MgTm4Ni (F-43m): theory against experiment

Lattice constant a. Experiment gives 13.429 Å (X-ray diffraction). Calculations give 13.41 Å with DFT-PBE.